Simulation summary

compound & symmetry & functional & result & experiment \\
\hline
LaI$_{2}$Cl & Cmcm, #63 & r²SCAN+rVV10 shifted to the HSE06 gap & long-wavelength index of refraction 2.11; ε$_{∞}$ 4.46; refractive index at 589 nm 2.20; double refraction at long wavelengths 0.153; birefringence at 589 nm 0.185; Abbe number (ν$_{d}$) 18 & - \\
Zr4CuGe & I422 & DFT-r2SCAN & N_4d(E$_{F}$) of Zr in states/(eV·Zr atom) 1.43; N_3d(E$_{F}$) of Cu in states/(eV·Cu atom) 0.24; N_4s(E$_{F}$) of Ge in states/(eV·Ge atom) 0.011; N_4p(E$_{F}$) of Ge in states/(eV·Ge atom) 0.29 & - \\
Y5Au4Al & P4/mmm & DFT-r2SCAN & imaginary part of the interband dielectric function at 0.5 eV 84; imaginary part of the interband dielectric function at 0.75 eV 58; imaginary part of the interband dielectric function at 1 eV 27; imaginary part of the interband dielectric function at 1.25 eV 16; imaginary part of the interband dielectric function at 1.5 eV 15; imaginary part of the interband dielectric function at 2 eV 12 & - \\
BaSnS$_{3}$ & Pnma, #62 & r²SCAN+rVV10 & C$_{44}$ 34.8 GPa; C$_{55}$ 28.4 GPa; C$_{66}$ 39.3 GPa & - \\
RbCuHfSe$_{2}$S & Cmcm, #63 & DFT-r2SCAN & volume 24.0 Å^3/atom & - \\
OsTe2 & Pa-3 & DFT-r2SCAN & volume 22.3 Å^3/atom & volume = 21.81 Å³/atom (diffraction) \\
La8IrCu2 & C2/m & DFT-r2SCAN & mean net atomic charge of La from Bader analysis 0.73 e; mean net atomic charge of Ir from Bader analysis -2.44 e; mean net atomic charge of Cu from Bader analysis -1.69 e & - \\
CuInO$_{3}$ & R3m, #160 & DFT-r2SCAN & unscreened plasma frequency 1.61 eV; v$_{F}$,rms 1.79 ×10⁵ m/s; ρ·λ 35.0 ×10⁻¹⁶ Ω m²; smallest intraband plasma frequency 1.58 eV; plasma frequency along the direction where it is highest 1.66 eV; resistivity × MFP along the best axis 31.1 ×10⁻¹⁶ Ω m² & - \\
Pd$_{8}$Al$_{2}$Sb & C2/m, #12 & DFT-r2SCAN & absolute value of the nuclear quadrupole coupling constant of antimony 137 MHz; frequency of the uppermost Sb NQR line 40.5 MHz & - \\
CsMgAlF$_{6}$ & Imma, #74 & DFT-r2SCAN & electron effective mass along [010] 0.49 m_0; effective mass of electrons along the crystallographic a axis 0.50 m_0; c-axis electron effective mass 0.50 m_0 & - \\
Zr4AsP3 & R-3m & DFT-r2SCAN & optical absorption per unit volume of a small spherical particle in water between 400 and 700 nm 19 μm²/μm³; optical absorption per unit volume of a small spherical particle in water between 700 and 1350 nm 7.2 μm²/μm³ & - \\
Zr$_{6}$AgO & P$\bar{1}$, #2 & DFT-r2SCAN & CIELAB lightness 79; CIE 1976 a* coordinate 1; b* coordinate in CIELAB colour space 1; C*$_{ab}$ 1 & - \\
WPt2Ge3 & Pmc21 & DFT-r2SCAN & worst-axis resistivity scaling figure of merit ρ$_{0}$ × λ 51.0 ×10⁻¹⁶ Ω m² & - \\
Sc6Zn3Ga & P21/m & DFT-r2SCAN & worst-axis resistivity scaling figure of merit ρ$_{0}$ × λ 36.4 ×10⁻¹⁶ Ω m² & - \\
Ba$_{2}$Ag$_{2}$S$_{3}$ & C2/m, #12 & r²SCAN+rVV10 & V$_{zz}$(Ag) 7.95 ×10²¹ V/m²; quadrupole asymmetry parameter for silver 0.12; V$_{zz}$(Ba) 7.96 ×10²¹ V/m²; quadrupole asymmetry parameter for barium 0.06; absolute value of the nuclear quadrupole coupling constant of barium 45.4 MHz; frequency of the uppermost Ba NQR line 22.7 MHz & - \\
Ag$_{2}$CuGaS$_{4}$ & I$\bar{4}$, #82 & DFT-r2SCAN & slope of ln(magnetic moment) vs. ln(volume) 10.3; bulk modulus of elasticity 72.2 GPa & - \\